First-principles data

monoclinic VPtTe4 [P2/m], ε_biax = +2.4% in the (001) plane by MACE-MPA-0 (machine-learned potential) => total energy per atom referenced to zero strain 4.595 meV atom⁻¹, mean in-plane normal stress in the tension-positive convention 1.050 GPa
β-Fe2PO5 [I41/amd], +0.8% uniaxial strain along [001] by MACE-MPA-0 (machine-learned potential) => total energy per atom referenced to zero strain 0.326 meV atom⁻¹, longitudinal stress in uniaxial tension (+) or compression (−) 1.125 GPa
cubic AsSe [Fm-3m] by PBE => cell volume per atom 21.9 Å3/atom [observed: AsSe (P21/c): volume = 26.68 Å³/atom (diffraction)]
hexagonal BaTiO3 [P63/mmc], ε_biax = -2% in the (0001) plane by MACE-MPA-0 (machine-learned potential) => total energy per atom referenced to zero strain 10.54 meV atom⁻¹, mean in-plane normal stress in the tension-positive convention -6.446 GPa
tetragonal HfZrN2 [P4/mmm] by PW91 => electronic density of states near the Fermi level (within about 0.2 eV) 0.321 states/eV per atom, average Fermi velocity 9.784 10⁵ m/s
tetragonal Sr2HfZrO6 [I4/m], -3% biaxial strain in (110), no Poisson relaxation by HSE06 => calculated electronic band gap 5.54 eV
D019 V3Sn by PET-OMat-S (machine-learned potential) => cell volume per atom 15.7 Å3/atom [observed: volume = 15.99 Å³/atom (diffraction)]
trigonal Se [P3221], ε_biax = -1.2% in the (0001) plane by optB88-vdW (remark: without LO-TO splitting) => highest Γ-point phonon frequency 196 1/cm [observed: unstrained Se (trigonal, P3121): highest zone-centre phonon = 237 cm⁻¹ (A1 Raman)]
tetragonal Si3C2Ge [I-4m2], ε_biax = -4.5% in the (001) plane by PET-OMAD-S (machine-learned potential) => total energy per atom referenced to zero strain 36.04 meV atom⁻¹, mean in-plane normal stress in the tension-positive convention -9.562 GPa
Heusler Co2FeGe [Fm-3m] by LAK (remark: doubtful) => electronic density of states near the Fermi level (within about 0.2 eV) 0.141 states/eV per atom, spin polarisation in the vicinity of the Fermi level 99.77 %
monoclinic InCrV2O8 [C2/m], ε_biax = -2% in the (001) plane by PET-OMat-S (machine-learned potential) => cell volume per atom 13.0 Å3/atom
orthorhombic TiMo2NbO8 [Pmmm] by PET-OMat-S (machine-learned potential) (remark: doubtful: it relaxed to a cell whose proportions differ from the given one's by over 8%) => shear modulus (VRH average) 67.13 GPa, Young's modulus (Voigt–Reuss–Hill average) 181.3 GPa, νH 0.350, polycrystalline longitudinal sound velocity 7.367 km/s, polycrystalline transverse sound velocity 3.536 km/s, ΘD (elastic) 518.9 K
trigonal Ge3S2Se [P-3m1] by MACE-MPA-0 (machine-learned potential) => lowest zone-center optical phonon frequency (negative if imaginary) -72.87 1/cm
trigonal Cd4Zn2S5Te [P3m1], at 0.5 gigapascals by PBE => length of lattice vector a 4.153 Å, cell parameter along the c axis 20.35 Å, density 4.744 g/cm3, mean nearest-neighbour (NN) spacing 2.480 Å, d_min(Zn–first shell) 2.334 Å, distance from zinc to the furthest atom in its first coordination sphere 2.606 Å
tetragonal Sc4InN5 [I4/mmm], under uniaxial strain of +3% in the [110] direction by PBEsol => average lateral strain -0.660 %
orthorhombic LiTaO3 [Pnma] by RPBE (remark: doubtful: it includes the strain energy of another functional's geometry) => heat of formation -2.42 eV atom⁻¹ [observed: LiTaO3 (rhombohedral, R3c): formation enthalpy = -1416 kJ/mol (powder, 298 K, oxide melt solution calorimetry with thermochemical cycle)]
trigonal Fe5Ni [P-3m1] by EAM (force field) => bulk modulus 118 GPa
Si6C5Ge [P3m1], at 4.5 GPa by PBEsol => electronic density of states near the Fermi level (within about 0.4 eV) 0.153 states/eV per atom
PdCu3InBi [P-6m2], at 2 GPa by r2SCAN => volume change -1.999 %
tetragonal HgBeS2 [P4/mmm] by PET-OMAD-S (machine-learned potential) => cell volume per atom 16.9 Å3/atom
LaTaP2Cl2 [R-3m] by PET-OMat-S (machine-learned potential) => lowest zone-center optical phonon frequency (negative if imaginary) -131.1 1/cm
tetragonal Pt2In3Ga [P-4m2] by PBEsol => electronic density of states near the Fermi level (within about 0.2 eV) 0.390 states/eV per atom
tetragonal HfRuPtSi2 [I-4m2] by PET-OMat-S (machine-learned potential) => C44 68.30 GPa, νH 0.314, polycrystalline longitudinal sound velocity 5.238 km/s, polycrystalline transverse sound velocity 2.727 km/s, ΘD (elastic) 363.1 K
ZnS [P63mc], +1.5% uniaxial strain along [0001] by PBEsol => total energy per atom referenced to zero strain 1.451 meV atom⁻¹, longitudinal stress in uniaxial tension (+) or compression (−) 1.813 GPa
orthorhombic AsNbO4 [Cmmm] by PBE (remark: doubtful: the gap is so narrow that the bands may be inverted) => effective mass of electrons 0.20 m0
FePtPdNi [Pmmm] by PBE => lowest zone-center optical phonon frequency (negative if imaginary) 111.4 1/cm
AlNbN2Br2 [Pm], -0.5% biaxial strain in the (100) plane by PBE+D3(BJ) => calculated Eg (direct) 1.937 eV
trigonal Mg2Zn4S5Se [P3m1] by PBE => density 3.503 g/cm3, mean nearest-neighbour (NN) spacing 2.394 Å, length of lattice vector a 3.936 Å, cell parameter along the c axis 19.41 Å, average distance from the Zn site to its 4 nearest neighbors 2.393 Å
hexagonal diamond Si, ε_biax = +1.5% in the (0001) plane by HSE06 => calculated electronic band gap 0.98 eV [observed: unstrained Si (4-layer polytype, P63/mmc): band gap = 1.2 eV (optical transmission)]
trigonal ZrNb3Al2C2 [P3m1], at 3 gigapascals by r2SCAN => length of lattice vector a 3.129 Å, cell parameter along the c axis 14.04 Å, density 6.245 g/cm3, mean nearest-neighbour (NN) spacing 2.360 Å, d_min(Al–first shell) 2.846 Å, distance from aluminum to the furthest atom in its first coordination sphere 3.129 Å
monoclinic Ta2CN [Cm] by MACE-MPA-0 (machine-learned potential) => energy relative to the Imm2 ordering with 62% unlike pairs -3.161 meV atom⁻¹
orthorhombic TaNbAsP [Imm2], ε_biax = +3% in the (010) plane by PET-OMat-S (machine-learned potential) => total energy per atom referenced to zero strain 23.44 meV atom⁻¹, mean in-plane normal stress in the tension-positive convention 7.215 GPa